mBJ predicts that Al₂B₂N₃As [#25] (at a pressure of 6 GPa) has a theoretical band gap of 1.17 eV.
DFT (PBE) gives RuMn₃O₈ [#6] (+1.6% strain applied along the [100] axis) (remark: not the ground state; doubtful) a net magnetic moment of 0.58 μB/atom.
HSE06@PBE predicts that barium hexafluorostannate (BaSnF₆) [#148] (+0.75% biaxial strain parallel to (0001)) has a theoretical smallest direct gap of 7.715 eV.
PET-OMAD-S (machine-learned potential) predicts that ordered Ta₀.₅Nb₀.₅W [#216] has a bulk modulus of 226 GPa.
DFT (r2SCAN) predicts that TiNbSiGe [Pmm2] (-2% biaxial strain in the (001) plane) has a longest distance from Nb to its first shell of neighbours of 3.165 Å and a strain normal to the (001) plane of 1.643 %.
PET-OMat-S (machine-learned potential) predicts that Ba₂LaRuS₆ [#148] (at a pressure of 1.5 GPa) has a volume of 25.5 Å³/atom.
DFT (PBEsol) gives Fe₂CoNi [#99] a density of states within about 0.4 eV of the Fermi level of 1.076 states/eV per atom, a spin polarisation near the Fermi level of -66.63 % and a largest spin moment on one atom of 2.695 μB.
Experimentally, unstrained RbBe2BO3F2 (R32) has an optical gap of 8.18 eV (UV absorption edge). DFT (PBEsol) gives RbBe₂BO₃F₂ [#155] (constrained to the CsBe₂BO₃F₂ lattice) a theoretical band gap of 5.66 eV.
hybrid DFT (HSE06) gives LiAuRe₂O₈ [#82] a theoretical smallest direct gap of 2.425 eV.
DFT (PBEsol) predicts that ordered Hf₀.₁₂₅Ti₀.₈₇₅N [#10] (-1% biaxial strain parallel to (100)) has a longest distance from Ti to its first shell of neighbours of 2.172 Å and a strain normal to the (100) plane of 0.623 %.
DFT (PBEsol) gives Co3InN [Pm-3m] (spins alternating (111) planes) a volume of 10.8 Å³/atom.
DFT (PBEsol) predicts that SrPbHfTiO₆ [#82] ((100)-plane biaxial strain: +2%, cell clamped out of plane) has a mean distance to the nearest neighbour of 2.081 Å, a shortest distance from O to its first shell of neighbours of 1.905 Å and a longest distance from O to its first shell of neighbours of 2.198 Å.
DFT (PBE) gives In2GaAlP2As2 [Pm] (+2.4% biaxial strain in the (010) plane) a longest distance from As to its first shell of neighbours of 2.713 Å and a strain normal to the (010) plane of -1.328 %.
DFT (PBE) predicts that IrCo₃Si₄ [#146] (shear strain of +4.5% between the [0001] and [1-100] directions) has an energy relative to the unstrained cell of 7.103 meV/atom and a shear stress of 4.412 GPa.
PBE+D3(BJ) predicts that Ag₂Ga₂SSe₃ [#156] has a volume of 24.1 Å³/atom.
DFT (LDA) predicts that a sheet of ZrS2 has an electron affinity of 5.54 eV.
DFT (PBE) predicts that ZnNb₂Se₆ [#136] (at a pressure of 6 GPa) has a volume of 22.2 Å³/atom.
DFT (PBEsol) predicts that titanium orthosilicate (TiSiO₄) [#216] (constrained to the GeSiO₄ lattice) (remark: doubtful) has a mean distance to the nearest neighbour of 1.610 Å.
PW91 gives cubic vanadium(III) nitride a density of states within about 0.2 eV of the Fermi level of 0.873 states/eV per atom and a mean Fermi velocity of 4.252 10⁵ m/s.
PET-OMAD-S (machine-learned potential) gives Zn₆GaSb [#187] (remark: without LO-TO splitting) a highest zone-center phonon frequency of 199 cm-1.
HSE06@PBE gives hexagonal lithium iodate (+2% biaxial strain parallel to (0001)) a theoretical smallest direct gap of 5.242 eV.
DFT (PBEsol) gives ordered Ta₀.₆Nb₀.₄Ru [#123] (-1% biaxial strain parallel to (110)) a density of states within about 0.2 eV of the Fermi level of 1.002 states/eV per atom and a mean in-plane stress, positive in tension of -2.968 GPa.
DFT (PBEsol) predicts that CdCoO2 [P-4m2] (remark: not the ground state) has a density of states within about 0.2 eV of the Fermi level of 0.501 states/eV per atom, a mean Fermi velocity of 1.650 10⁵ m/s, a spin polarisation near the Fermi level of -90.48 %, a shear modulus (Hill average) of 16.53 GPa, a Young's modulus (Hill average) of 47.51 GPa and an elastic constant C11 of 179.0 GPa.
PET-OMat-S (machine-learned potential) gives HfV₂H₄ [#88] (-0.5% biaxial strain parallel to (001)) an energy relative to the unstrained cell of 0.328 meV/atom and a mean in-plane stress, positive in tension of -1.286 GPa.